ordered Ba₀.₅Ca₀.₅O₂ (P2₁/c, no. 14) was studied in DFT-r2SCAN, where its shear modulus equals 30 GPa and its modulus of elasticity equals 81 GPa.
NbSiBi (P4/nmm, no. 129) was studied in DFT-r2SCAN, where its bulk modulus equals 119 GPa.
the gallium niobium oxide GaNb₇O₁₂ (P1̄, no. 2) was studied in DFT-HSE06, where its calculated Eg equals 1.26 eV.
Within DFT-r2SCAN, the MgSiB₂(113) surface (P4₂/mmc, no. 131) is found to have a surface energy of 1.24 J m⁻².
Within r²SCAN+rVV10, Ba₂PdS₂F₂ (Cmcm, no. 63) is found to have a ΔEf of -2.58 eV atom⁻¹.
Within r²SCAN+U, the (20-1) surface of Ac3FeAl2O9 (C2/m) is found to have an ionization potential (IP) of 4.79 eV.
Within DFT-HSE06, the cesium calcium zirconium oxide Cs₂CaZrO₄ (P2/c, no. 13) is found to have a calculated Eg of 4.00 eV.
Within DFT-r2SCAN, the nickel zinc arsenide NiZnAs (Pnma, no. 62) is found to have a shear modulus of 34 GPa and a modulus of elasticity of 93 GPa.
the sulfur hexafluoride(112̄0) surface (P3̄m1, no. 164) was studied in r²SCAN+rVV10, where its surface energy equals 0.10 J m⁻².
Within DFT-HSE06, ordered K₀.₅Na₀.₅BiSe₂ (P2/m, no. 10) is found to have a calculated Eg of 1.70 eV.
the Mn-Pt compound MnPt₃ (I4/mmm, no. 139) was studied in DFT-r2SCAN, where its mean atomic volume equals 15.0 Å³ per atom. In experiments on MnPt3 (Pm-3m), the volume is 14.80 Å³/atom (diffraction).
ordered HfTaCuGeSi₂Se₀.₅S₀.₅ (P4mm, no. 99) was studied in DFT-r2SCAN, where its area-weighted mean surface energy from the Wulff construction equals 0.61 J m⁻², its Wulff area fraction of the main facet family equals 74 %, its equilibrium crystal shape (ECS) flatness equals 5.91, its degree of elongation of the equilibrium particle shape equals 1, its sphericity of the Wulff shape equals 0.58 and its formation energy E_f of 5 nm NPs equals -0.520 eV atom⁻¹.
Within DFT-r2SCAN, Rh8In4Ga4H (P4/mmm) (no spin) is found to have a mass density of 10.67 g/cm³, an E_coh per atom of 4.46 eV atom⁻¹ and a Fermi-level density of states of 0.272 per eV per atom.
RbGe₄Nb₁₆Te₁₆ (Pm, no. 6) was studied in r²SCAN+rVV10, where its degree of elongation of the equilibrium particle shape equals 6.58, its equilibrium crystal shape (ECS) flatness equals 1.1, its Wulff area fraction of the main facet family equals 35 %, its area-weighted mean surface energy from the Wulff construction equals 0.23 J m⁻², its formation energy E_f of 5 nm NPs equals -0.558 eV atom⁻¹ and its sphericity of the Wulff shape equals 0.65.
Within DFT-r2SCAN, Ni8Cu3Ga4Sn2Ge2 (Pm) (remark: +0.18 eV and +0.27 eV on other faces) is found to have an E_ads of CH₃ (r2SCAN) of 0.40 eV.
The (111) surface of FeCo3 (Pm-3m) was studied in RPBE, where its RPBE ΔE_ads(*O) equals -0.21 eV.